Simulation summary

monoclinic Al1 Cl6 Sc1 (space group C2, monoclinic), in the YAlCl6 lattice / r²SCAN+D3(BJ) / calculated Eg 3.93 eV
RbI (space group F-43m) / B3PW91 / calculated Eg 5.35 eV; vs measured: RbI (rocksalt, Fm-3m): band gap 6.1 eV
trigonal Al3 In1 N3 Sb1 (space group P3m1, trigonal) / HSE / calculated Eg 0.00 eV
In4SSeTe4 (space group Pm) / HISS / calculated Eg 0.34 eV
hexagonal Au1 N1 Ti3 (space group P63/mmc, hexagonal) / HSE / calculated Eg 0.00 eV
Sr2CdI6 (space group C2/m) / GGA-PBEsol / calculated Eg 2.19 eV
monoclinic Al1 B2 Ga1 In1 N5 (space group Cm, monoclinic), -2.4% biaxial strain in (001), no Poisson relaxation / DD-r²SCANH / calculated Eg 3.86 eV
Ru (space group Pm-3n) / HSE / calculated Eg 0.00 eV; vs measured: Ru (phase not stated): band gap 0 eV (a metal, no gap)
InGa2P2Sb (space group Imm2), -2.25% uniaxial strain along [010], other dimensions held / MS2 / calculated Eg 0.56 eV
tetragonal Cu1 Fe1 N1 (space group P4/nmm, tetragonal), 12 GPa / GGA-PBEsol / calculated Eg 0.00 eV
tetragonal Hg1 N2 Si1 (space group I-42d, tetragonal) / mTASK / calculated Eg 1.23 eV
cubic Li3 Zn1 (space group Fm-3m, cubic) / r²SCAN+D3(BJ)-ATM / calculated Eg 0.00 eV
hexagonal In1 Li6 Sn1 (space group P-6m2, hexagonal) / v2-sregTM / calculated Eg 0.00 eV
rhombohedral Cr1 Si1 Te3 (space group R-3, rhombohedral), under uniaxial strain of +2.4% in the [1-100] direction, other dimensions fixed / LDA / calculated Eg 0.37 eV; vs measured: unstrained Cr1 Si1 Te3 (layered rhombohedral R-3): band gap 0.4 eV (single crystal, 300 K, UV-visible absorption)
triclinic ordered Hf0.5Zr0.5SnSe4 (space group P-1, triclinic) / HSE06+D3(BJ) / calculated Eg 0.00 eV
tetragonal Al1 Na1 O4 Sn1 (space group I-4, tetragonal) / HSEsol / calculated Eg 4.68 eV
orthorhombic Cd1 O4 S1 (space group Cmcm, orthorhombic) / HSE / calculated Eg 5.27 eV
Pt2AuZn (space group Pmm2) / HSE / calculated Eg 0.00 eV
SrScGa (space group P4/nmm), on the lattice of SrScSn / HSEsol / calculated Eg 0.00 eV
Ba3CaO4 (space group Cmmm) / B3LYP / calculated Eg 3.61 eV
orthorhombic Mo1 Pt4 Ta1 (space group Pmmm, orthorhombic) / HISS / calculated Eg 0.00 eV
trigonal Ba1 Se6 Ta2 (space group P-31m, trigonal) / v2-sregTM / calculated Eg 1.20 eV
In2Ga3As5 (space group Imm2) / GGA-PBEsol / calculated Eg 0.00 eV; vs measured: Ga0.6In0.4As (alloy, F-43m): band gap 0.9 eV (polycrystal, direct, n-type, extrapolated to 0 K, optical absorption)
Ba4N2FI (space group R-3m) / r²SCAN+SOC / calculated Eg 1.25 eV